ordered Sn<sub>0.2</sub>Ge<sub>0.8</sub> (space group No. 160) (+0.8% uniaxial strain along [0001]) was studied in r2SCAN meta-GGA, where its lowest optical phonon at the zone centre (negative if imaginary) equals 39.93 cm⁻¹. NaLiCdO2 (space group P3m1) (+3% biaxial strain in the (11-20) plane) was studied in DFT (PBEsol) (remark: doubtful), where its static dielectric constant equals 12.0. CrGe<sub>2</sub> (space group No. 139) (on the lattice of CrSi2) was studied in DFT (PBEsol), where its density of states within about 0.2 eV of the Fermi level equals 0.172 states/eV per atom and its mean Fermi velocity equals 2.734 10⁵ m/s. Hf<sub>4</sub>CuGaC<sub>2</sub> (space group No. 187) was studied in WC, where its density of states within about 0.2 eV of the Fermi level equals 0.497 states/eV per atom. Within HSE06 hybrid DFT, CuAl<sub>3</sub>N<sub>2</sub>S<sub>2</sub> (space group No. 115) is found to have a calculated band gap of 1.93 eV. GeSc2Te4 (space group R-3m) (+0.5% biaxial strain in the (0001) plane) was studied in rVV10 (remark: without LO-TO splitting), where its highest zone-center phonon frequency equals 229 cm⁻¹. YO<sub>2</sub> (space group No. 71) was studied in PET-MAD-S 1.6 (machine-learned potential), where its volume equals 13.6 Å³ per atom. As measured, YO2 (P21/c) has a volume of 17.16 Å³/atom (diffraction). Within r²SCAN+rVV10, vulcanite CuTe (space group No. 59) (+1.5% biaxial strain in the (001) plane) (remark: doubtful) is found to have a density of states within about 0.2 eV of the Fermi level of 0.361 states/eV per atom and a mean Fermi velocity of 7.129 10⁵ m/s.